Simulation summary

Q: What does SCAN give for a Ge-on-Sb substitution in Bi$_3$SbS$_2$Te$_4$ in Pm (1 in 4) (remark: doubtful: it includes the strain energy of another functional's geometry)?
A: The substitution energy E$_{sub}$ is 0.34 eV.

Q: What does DFT (r2SCAN) give for the (010) K$_3$BiO$_4$ surface in P-1 (12.3 Å film) (remark: doubtful: it includes the strain energy of another functional's geometry)?
A: The specific surface energy is 0.58 J m-2.

Task: estimate the hybrid DFT (HSE06) result for a neutral missing Ca atom in Ca$_2$LaCu$_4$Ga$_2$ in C2/m (27-atom cell, from the pure elements) (remark: doubtful: it includes the strain energy of another functional's geometry).
Answer: formation energy 2.00 eV

Task: estimate the hybrid DFT (HSE06) result for the (010) MgY$_3$Pd$_2$CuAl$_2$ surface in Amm2 (12.3 Å film).
Answer: computed bandgap 0.00 eV

Q: What does DFT-PBEsol give for the (110) CoCu$_3$Al surface in I4mm (7.5 Å film)?
A: The total magnetic moment per atom is 0.35 μB per atom.

Task: estimate the mBEEF result for a neutral missing Ag atom (site 1 of 2) in Ag$_3$GaAl$_2$ in Pmmn (24-atom cell, from the pure elements) (remark: doubtful: it includes the strain energy of another functional's geometry).
Answer: formation energy 0.74 eV

Task: estimate the rev-vdW-DF2 result for ordered GaSe$_{0.75}$S$_{0.25}$ in Cm.
Answer: mean atomic volume 24.1 A^3/atom

Task: estimate the DFT-PBEsol result for the (11-20) Y$_2$CF$_2$ surface in P-3m1 (5.4 Å film).
Answer: specific surface energy 1.72 J m-2

Q: What does HISS give for a Sb-on-Ge substitution in orthorhombic manganese germanium nitride (1 in 8)?
A: The total magnetic moment per cell is 1 μ_B and the largest local magnetic moment (spin contribution) is 4.256 μ_B.

Q: What does PET-OMat-S (machine-learned potential) give for La$_3$FeC$_3$ in Cmcm?
A: The modulus of rigidity (Hill average) is 31.70 GPa, the Young's modulus E in the Hill approximation is 84.10 GPa, the ν (Hill average) is 0.327, the polycrystalline longitudinal elastic wave velocity v$_l$ is 4.344 km/s, the transverse wave speed c$_T$ in a polycrystalline solid is 2.205 km/s and the Debye temperature (elastic) is 278.2 K.

Q: What does PET-OMat-S (machine-learned potential) give for ZrTa$_2$SiC$_4$ in P3m1?
A: The bulk modulus B is 176 GPa.

Task: estimate the rev-vdW-DF2 result for the (001) MgRh$_4$Ge$_6$ surface in I-42m (4.5 Å film).
Answer: computed bandgap 0.00 eV

Q: What does vdW-DF3-opt1 give for a Si-on-Al substitution (site 2 of 3) in La$_2$PtCu$_3$Al$_4$ in P-4m2 (1 in 16) (remark: doubtful: it includes the strain energy of another functional's geometry)?
A: The substitution energy E$_{sub}$ is -0.22 eV.

Q: What does DFT (r2SCAN) give for a neutral missing Ru atom in RuRh$_3$ in Pm-3m (32-atom cell)?
A: The average outward relaxation of the first-neighbor shell around the defect is -0.001 Å and the max. displacement of host atoms is 0.002 Å.

Task: estimate the hybrid DFT (HSE06) result for the (100) SrCuZnGe$_2$ surface in P4/nmm (8.6 Å film) (remark: doubtful).
Answer: near-Fermi-level density of states (DOS, window half-width ≈ 0.2 eV) 0.359 states/eV per atom

Q: What does BEEF-vdW give for Ca2MnBr6 in P-31m?
A: The largest local magnetic moment (spin contribution) is 4.457 μ_B.

Q: What does optB88-vdW give for the (11-20) Pt$_2$CuZn surface in R-3m (4.1 Å film)?
A: The near-Fermi-level density of states (DOS, window half-width ≈ 0.2 eV) is 0.929 states/eV per atom.

Task: estimate the r²SCAN+SOC result for the (11-20) Ti$_4$AuC$_2$As surface in P-6m2 (4.6 Å film) (remark: doubtful: it includes the strain energy of another functional's geometry).
Answer: specific surface energy 2.14 J m-2

Task: estimate the PBEsol+D3(BJ) result for a neutral H vacancy (4-fold site) in CsNa2H3 in Immm (30-atom cell, from the pure elements) (remark: doubtful: it includes the strain energy of another functional's geometry).
Answer: formation energy 1.00 eV

Q: What does PBEsol+DMFT give for a Mn-on-Fe substitution (12-fold site) in Fe$_5$GaP in P4/mmm (1 in 20)?
A: The max. long-lived d moment (PM state) is 2.955 μ_B and the largest instantaneous d-shell magnetic moment is 3.249 μ_B.

Task: estimate the DFT-PBEsol result for AgGaS2 in Fdd2 (remark: doubtful: it relaxed to a cell whose proportions differ from the given one's by over 8%).
Answer: mean atomic volume 20.9 A^3/atom
Experiment gives AgGaS2 (I-42d) a volume of 21.15 Å³/atom (diffraction).

Q: What does hybrid DFT (HSE06) give for the (100) LaFeCN surface in P4/nmm (5.4 Å film) (remark: doubtful: it includes the strain energy of another functional's geometry)?
A: The specific surface energy is 0.63 J m-2.

Task: estimate the r²SCAN+SOC result for P substituting for C (site 2 of 3) in Hf4Zr3C3N4 in Cm (1 in 9).
Answer: near-Fermi-level density of states (DOS, window half-width ≈ 0.4 eV) 0.247 states/eV per atom

Task: estimate the hybrid DFT (HSE06) result for Ba$_3$SrSn$_2$O$_8$ in Cm (remark: doubtful: it includes the strain energy of another functional's geometry).
Answer: formation energy referenced to the Cmce phases of Sr$_2$SnO$_4$ and Ba$_2$SnO$_4$ 9.477 meV/atom